Calculated properties

Crystal, Symmetry, System, Method, Remark, Result, lab value
TiRuW₂N₄, "Pmm2, No. 25", -, DFT-HSE06, doubtful: it includes the strain energy of another functional's geometry, E_form -0.37 eV/atom, -
ScNi₄Cd, "F4̄3m, No. 216", in the unit cell of ScNi₄Zn, HISS, -, electronic density of states near the Fermi level (within about 0.2 eV) 0.359 states/eV per atom, -
Na₂TiF₆, "P3̄1m, No. 162", -, DFT-PBEsol, -, "C33 76.96 GPa; C44 31.21 GPa; polycrystalline Poisson's ratio ν (Hill average) 0.268; v_L (polycrystal) 5.096 km/s; speed of sound (shear waves, polycrystal) 2.871 km/s; elastic Debye temperature θ_D 404.4 K", -
Ta₈Al₂SiGe, "P422, No. 89", -, r2SCAN-L, -, mean atomic volume 16.7 Å^3/atom, -
BaLu₂ZnSe₅, "I4/mcm, No. 140", -, DFT-r2SCAN, -, E_form -1.78 eV/atom, -
SnGe₂STe₂, "P3m1, No. 156", under 4 GPa pressure, DFT-HSE06, -, calculated minimum direct energy gap 0.532 eV, -
HfPt₄Se₉Te, "P3m1, No. 156", -, DFT (LDA), doubtful: it relaxed to a cell whose proportions differ from the given one's by over 8%, E_form -0.55 eV/atom, -
Pb₂Cd₂S₃Te, "Pm, No. 6", uniaxial strain ∥ [010]: +1.5%, SevenNet-0 (machine-learned potential), -, mean atomic volume 31.8 Å^3/atom, -
hcp Ir, -, -, DFT-HSE06, -, mean atomic volume 14.1 Å^3/atom, Ir (Fm-3m): volume = 14.15 Å³/atom (diffraction)
Nb₅Ga, "P2/m, No. 10", uniaxial strain ∥ [100]: -1.5%, DFT (LDA), -, electronic density of states near the Fermi level (within about 0.2 eV) 0.895 states/eV per atom, -
Cu₂CdSiS₂Se₂, "Fmm2, No. 42", -, DFT-HSE06, -, calculated minimum direct energy gap 1.885 eV, -
Al₅Ga, "C2, No. 5", -, DFT-HSE06, -, electronic density of states near the Fermi level (within about 0.4 eV) 0.169 states/eV per atom, -